Simulation summary

We ran PBE0@PBE on the lanthanum yttrium oxide La5YO9 (space group P3m1) and found that its calculated E_g^dir is 6.584 eV.
When the magnesium zinc oxide MgZnO2 (space group P3m1) ((0001) in-plane biaxial strain of +1.5%) is calculated with PBEsol, the calculated E_g^dir is 1.830 eV. In the lab, MgZnO2 (alloy, P63mc) shows a band gap of 4.5 eV (film).